Simulation summary

At the r²SCAN level, VFeZn intermetallic [I4mm, tetragonal] shows an ε1 at 633 nm of 7.9 and an imaginary part of the relative permittivity at 633 nm of 27. At the r²SCAN level, BaZnF₄ (barium zinc fluoride) [Pnma, orthorhombic] shows an electron band mass of 0.54 m_e. At the r²SCAN level, RhPd5Pt4 [C2/m] shows a C44 of 88.5 GPa, a C55 of 85.8 GPa, a C66 of 49.8 GPa, a C15 of -8.9 GPa, a C25 of -12.2 GPa and a C35 of 19.8 GPa. At the r²SCAN+rVV10 level, C₂H₈N₆NiS₂ [P2₁/c, monoclinic] shows a formation energy per atom of -0.13 eV atom⁻¹. According to r²SCAN, YCoGa4 [Pmma] has an interband ε2 at 3 eV of 21 and an interband ε2 at 5 eV of 10. At the r²SCAN level, Ba₄GaSn₃ intermetallic [Pmm2, orthorhombic] shows a magnetization of 0.019 T and an electron spin polarisation at εF of -44 %. According to r²SCAN+U, Mn2Sc2O7 [Fd-3m] has a magnitude of the Sc quadrupole coupling constant of 26.0 MHz and a highest zero-field quadrupole resonance frequency of the Sc nuclei of 5.58 MHz. According to r²SCAN, iron palladium selenide (FePd₅Se) [P4/mmm, tetragonal] has a DOS(EF) of 0.57 per eV per atom. According to r²SCAN, La₂PdPt₃Sn₄ intermetallic [P-4m2, tetragonal] has a platinum 5d occupation number per atom of 9.0, a band center ε_5d − EF of occupied Pt states of -3.63 eV, a tin 5s occupation number per atom of 1.4, a band center ε_5s − EF of occupied Sn states of -7.94 eV, a tin 5p occupation number per atom of 2.7 and a band center ε_5p − EF of occupied Sn states of -3.30 eV. At the r²SCAN+rVV10 level, gold gallium telluride (AuGaTe₃) [P-1, triclinic] shows a Drude plasma frequency of 0.37 eV, a vF,rms of 2.29 ×10⁵ m/s, a figure of merit ρ0λ of 941 ×10⁻¹⁶ Ω m², a plasma frequency along the direction where it is lowest of 0.14 eV, a plasma frequency along the direction where it is highest of 0.52 eV and an electrical resistivity times electron mean free path (ρ·λ) for transport along the best axis of 518 ×10⁻¹⁶ Ω m². According to HSE, CaMnGe₂O₆ [C2/c, monoclinic] has a theoretical energy band gap of 2.92 eV. In the lab, CaMnGe2O6 (C2/c) shows a band gap of 3.44 eV (powder, diffuse reflectance). According to r²SCAN, B11 TiAg [P4/nmm, tetragonal] has a Ti-site Vzz of 2.65 ×10²¹ V/m², an EFG asymmetry parameter η at the Ti site of 0.02, a magnitude of the Ti quadrupole coupling constant of 15.9 MHz, a highest zero-field quadrupole resonance frequency of the Ti nuclei of 3.40 MHz, an Ag-site Vzz of -5.98 ×10²¹ V/m² and an EFG asymmetry parameter η at the Ag site of 0.02.